compound	space group	case	functional	remark	result	experiment
Ca2 Cu1 Fe1 O4	P4/mmm, #123	+3.6% (001) biaxial strain	PBE+rVV10L	-	net magnetization 0.4 μB per atom	-
Co1 Fe2 Mn1	Cmmm, #65	+3% (100) biaxial strain	PBEsol	-	electronic density of states near the Fermi level (within about 0.2 eV) 1.145 states/eV per atom; average band velocity magnitude at EF 2.547 10⁵ m/s; spin polarization near the Fermi level 13.89 %; maximum atom-resolved spin moment 2.413 Bohr magnetons; mean biaxial stress (tension positive) 8.466 GPa	-
Ba1 Hf1 O6 Sr1 Zr1	F-43m, #216	-	LDA	doubtful: it includes the strain energy of another functional's geometry	relative energy E_rel (reference: P4/nmm ordering) 3.686 meV per atom	-
Co1 Na4 Pd1	Fmmm, #69	-	PBE	-	net magnetization 0.3 μB per atom	-
TiSi2	Fm-3m	-	PBEsol	-	electronic density of states near the Fermi level (within about 0.2 eV) 1.080 states/eV per atom; average band velocity magnitude at EF 3.392 10⁵ m/s; spin polarization near the Fermi level 9.48 %; maximum atom-resolved spin moment 0.143 Bohr magnetons	-
Sb2 Sn1 Te4	-	sheet, uniaxial ΔL/L0 = +6% along the in-plane direction orthogonal to a shortest lattice vector	PBEsol	-	E_vac − E_CBM 4.8 eV	-
In1 N2 Sc1	P4/mmm, #123	-	PBE	-	bulk modulus B0 169 GPa	-
Bi1 Lu1 O6 Ti2	P4/mmm, #123	-	PET-OMat-S (machine-learned potential)	-	atomic volume 12 Å³ per atom	-
Al1 Ga2 N3	P3m1, #156	+2.4% uniaxial deformation along [0001]	LDA	-	calculated band gap Eg 2.3 eV	Al1 Ga2 N3 (alloy, P63mc): band gap 4.09 eV (film, photoluminescence peak)
Co1 Ru1	Cmmm, #65	P = 6 GPa	PBE	-	electronic density of states near the Fermi level (within about 0.2 eV) 1.536 states/eV per atom; average band velocity magnitude at EF 3.436 10⁵ m/s; spin polarization near the Fermi level -17.13 %; maximum atom-resolved spin moment 1.561 Bohr magnetons	-
Cd3 Cu2 P10	R3m, #160	-1% uniaxial deformation along [1-100]	PBEsol	-	directionally averaged hole effective mass (harmonic mean) 0.309 m_0; E_strain 0.780 meV per atom; uniaxial stress (+ tensile, − compressive) -1.282 GPa	-
Mn2S3	R-3c	-	PBE	not the ground state	crystallographic density Dx 4.561 g/cm³; average nearest-neighbor distance 2.278 Å; cell parameter a 5.718 Å; c-axis lattice parameter 15.90 Å; ⟨d⟩ from the Mn site to its 6 NNs 2.311 Å	-
iridium (Ir)	P6_3/mmc, #194	-	PBEsol	-	atomic volume 14 Å³ per atom	Ir (Fm-3m): volume 14.15 Å³/atom (diffraction)
L12 Pt3Zn	Pm-3m	-	AM05	-	electronic density of states near the Fermi level (within about 0.2 eV) 0.840 states/eV per atom; average band velocity magnitude at EF 4.518 10⁵ m/s	-
Ge3 O8 Si1	C2/m, #12	-0.8% uniaxial deformation along [100]	PBEsol	-	E_strain 0.367 meV per atom; uniaxial stress (+ tensile, − compressive) -1.602 GPa	-
In2GaAlSb4	P-4m2	-	r2SCAN	without LO-TO splitting	highest Γ-point phonon frequency 318 cm-1	-